Calculated properties

Compound & Symmetry & Case & Theory & Remark & Result & expt. \\
\hline
rock-salt InN & Fm-3m & (001) surface, 9.3 Å film & DFT (PBE) & doubtful: it includes the strain energy of another functional's geometry & surface energy 0.67 J/m² & - \\
(11-20) trigonal ordered PbS$_{0.5}$Te$_{0.5}$ surface & #156 & 8.6 Å thick & DFT (PBE) & - & ionization potential 4.46 eV & - \\
(010) orthorhombic MgSiN$_{2}$ surface & #33 & 6.5 Å thick & LAK & - & electron affinity 2.52 eV & - \\
β-Co & - & neutral N$_{i}$, 27-site supercell & DFT (PBEsol) & - & density of states within about 0.4 eV of the Fermi level 1.120 states/eV per atom; spin polarisation near the Fermi level -51.71 %; largest spin moment on one atom 1.710 μB & - \\
orthorhombic H$_{2}$CrO$_{2}$ & #36 & freestanding sheet, 2L & LDA+U & not the ground state & largest spin moment on one atom 3.729 μB & - \\
(001) orthorhombic tungsten molybdenum silicide W$_{2}$MoSi$_{6}$ surface & #21 & 13.2 Å thick & DFT (PBE) & doubtful: it includes the strain energy of another functional's geometry & surface energy 2.03 J/m² & - \\
(110) chalcopyrite AgGaS$_{2}$ surface & - & 4.0 Å thick & HSE06@PBE & - & calculated smallest direct gap 3.792 eV & bulk AgGaS2 (I-42d): band gap = 2.73 eV \\
WGe2SiO8 & Cmm2 & neutral O vacancy (site 3 of 4), 24-atom cell & DFT (PBEsol) & - & mean outward shift of the defect site's first shell of neighbours 0.025 Å; largest shift of a host atom 0.599 Å & - \\
tetragonal ordered Hf$_{0.5}$Zr$_{0.5}$GeO$_{4}$ & #119 & - & MACE-MPA-0 (machine-learned potential) & - & elastic constant C44 76.91 GPa; highest zone-centre vibration of the computed cell 850.5 cm⁻¹; Poisson's ratio (Hill average) 0.325; longitudinal speed of sound in a polycrystal 6.889 km/s; transverse speed of sound in a polycrystal 3.506 km/s; elastic Debye temperature 510.4 K & - \\
trigonal ordered Ga$_{0.5}$Al$_{0.5}$As & #156 & Ge$_{Al}$ (site 2 of 3), doped with 8.33% germanium & WC & doubtful: the moment doesn't fit the electron count, so bands are partly filled on this k-mesh & net spin moment of the cell 0.579 μB; largest spin moment on one atom 0.102 μB & - \\
SrMg2Bi2 & P-3m1 & (11-20) surface, 9.6 Å film & DFT (PBE) & doubtful: it includes the strain energy of another functional's geometry & surface energy 0.49 J/m² & - \\
(100) monoclinic Ga$_{2}$O$_{3}$ surface & - & 11.8 Å thick & PBE+D3(BJ) & - & electron affinity 4.54 eV & electron affinity = 4 eV (single crystal, (100) face, photoemission spectroscopy) \\
orthorhombic hafnium titanium tin oxide Hf$_{2}$TiSnO$_{8}$ & #71 & neutral V$_{O}$ (next to 1 Hf, 1 Sn and 1 Ti), 24-atom simulation cell, with respect to the elemental phases & SevenNet-l3i5 (machine-learned potential) & - & formation energy 3.90 eV & - \\
beta-GaS & #194 & freestanding sheet, 1-layer & PBE+D3(BJ) & doubtful & hole mass (harmonic mean over directions) 3.651 m_e & - \\
CoPt & R-3m & (11-20) surface, 8.0 Å film & DFT-LDA & - & density of states within about 0.2 eV of the Fermi level 1.315 states/eV per atom; spin polarisation near the Fermi level -61.47 %; largest spin moment on one atom 1.972 μB & - \\
BaSrBi & Imm2 & (010) surface, 10.4 Å film & MACE-MPA-0 (machine-learned potential) & - & surface energy 0.32 J/m² & - \\
monoclinic gallium aluminum arsenide Ga$_{2}$AlAs$_{3}$ & #6 & - & r2SCAN+D3(BJ) & - & hole mass (harmonic mean over directions) 0.168 m_e & - \\
(110) orthorhombic intermetallic ScCoSn surface & #69 & 6.8 Å thick & DFT (PBEsol) & - & work function 3.62 eV & - \\
tetragonal ordered Mg$_{0.5}$Hg$_{0.5}$S & #115 & neutral Mg$_{i}$, 32-atom simulation cell, with respect to the elemental phases & DFT (PBE) & - & formation energy 0.33 eV & - \\
(110) rocksalt PbSe surface & - & 6.6 Å thick & SCAN & - & work function 4.54 eV & - \\
rhombohedral In$_{2}$CTe & #160 & - & PET-MAD-S 1.6 (machine-learned potential) & - & shear modulus (Hill average) 26.72 GPa; Young's modulus (Hill average) 69.18 GPa; elastic constant C11 113.0 GPa; elastic constant C12 33.31 GPa; elastic constant C13 28.63 GPa; elastic constant C33 99.49 GPa & - \\
(110) orthorhombic ordered In$_{0.5}$Ga$_{0.5}$P surface & #31 & 10.7 Å thick & DFT (PBE) & - & ionization potential 4.67 eV & - \\
Nb & - & neutral H$_{i}$, 32-atom simulation cell, with respect to the elemental phases & r2SCAN meta-GGA & - & formation energy -0.51 eV & - \\
CaMgMoO8W & I-4, #82 & - & DFT (PBE) & doubtful & hole mass (harmonic mean over directions) 2.068 m_e & - \\
cubic sodium strontium indium phosphide NaSrIn$_{3}$P$_{4}$ & #215 & neutral In$_{Na}$, 36-site supercell & PBE0 & - & calculated widest gap near the Fermi level 0.751 eV; calculated gap between filled and empty levels 0.000 eV & - \\
cubic V$_{3}$Si & - & neutral vanadium on the silicon site, V-rich limit, 32-atom supercell & PET-OMAD-S (machine-learned potential) & - & formation energy 0.10 eV & - \\
Al6P2AsSb3 & Pmm2 & neutral P vacancy (site 2 of 2), 48-atom cell, from the pure elements & DFT (PBEsol) & - & formation energy 3.81 eV & - \\
Pt4S2SbSe5 & Pm & middle pair & PET-MAD-S 1.6 (machine-learned potential) & doubtful: it includes the strain energy of another functional's geometry & interaction energy of the pair (negative for attraction) 0.050 eV & - \\
tetragonal beryllium zinc oxide Be$_{3}$ZnO$_{4}$ & #121 & neutral V$_{Zn}$, +0.5% biaxial (001) strain, 32-atom supercell, elemental reference states & SCAN & doubtful: it includes the strain energy of another functional's geometry & formation energy 5.16 eV & - \\
monoclinic tin platinum sulfide SnPtS$_{4}$ & #10 & neutral S$_{i}$, 24-atom simulation cell, with respect to the elemental phases & r2SCAN+rVV10 & doubtful: it includes the strain energy of another functional's geometry & formation energy 2.30 eV & - \\
monoclinic BiSbTe$_{3}$ & #10 & - & PBE+D4 & doubtful: it includes the strain energy of another functional's geometry & formation energy -0.18 eV per atom & - \\
rhombohedral intermetallic PdCu$_{3}$ & #166 & Zn$_{Pd}$, 25% Zn-doped, under -1% (111) epitaxial strain & rVV10 & - & density of states within about 0.4 eV of the Fermi level 0.294 states/eV per atom & - \\